Calculated properties

Al₂AsSb in Pmn2₁; r2SCAN meta-GGA; electron effective mass 0.35 m_e
orthorhombic N₂SiZn, +2.4% biaxial strain in the (010) plane, other dimensions held; HSE06@PBE; calculated smallest direct gap 4.730 eV
AgAuCuSn in P3m1; DFT-LDA; electronic density of states near the Fermi level (within about 0.2 eV) 0.343 states/eV per atom
Co3Te4 in Fd-3m; DFT (PBEsol); calculated Eg 0.0 eV
FeLa₂MnO₆ in Fm3̄m; DFT (PBE) (remark: doubtful); mean atomic volume 12 A^3/atom
InScO3 in C2/m; SevenNet-0 (machine-learned potential) (remark: without LO-TO splitting); highest-frequency Γ mode without LO–TO splitting 621 cm-1
Br₃Cl₃CsKPt in R3m, on the lattice of CsRbPtCl3Br3; r2SCAN meta-GGA; compression modulus 11 GPa
GaAl5P3As3 in Cm; PET-MAD-S 1.6 (machine-learned potential); modulus of rigidity (Hill average) 43.24 GPa; aggregate Young's modulus Y (VRH) 108.2 GPa; VRH Poisson's ratio 0.252; hardness (Vickers, empirical estimate) 6.529 GPa; aggregate compressional wave velocity VP 6.251 km/s; isotropic aggregate VS 3.601 km/s
cubic O₃SrTi, +1% uniaxial strain along [110]; rigid-ion Morse (force field) (remark: without LO-TO splitting); highest-frequency Γ mode without LO–TO splitting 691 cm-1; vs measured: unstrained O3SrTi (cubic perovskite, Pm-3m): highest zone-centre phonon = 546 cm⁻¹ (earlier experimental reports)
CrCuIN in R3m; DFT-LDA (remark: not the ground state); total magnetic moment per atom 0.8 μB/atom
GeSSe in P3m1; PBE+D3(BJ) (remark: without LO-TO splitting); highest-frequency Γ mode without LO–TO splitting 348 cm-1
MoSeTe in Pm, +1.5% uniaxial strain along [001]; revTPSS; calculated Eg 0.8 eV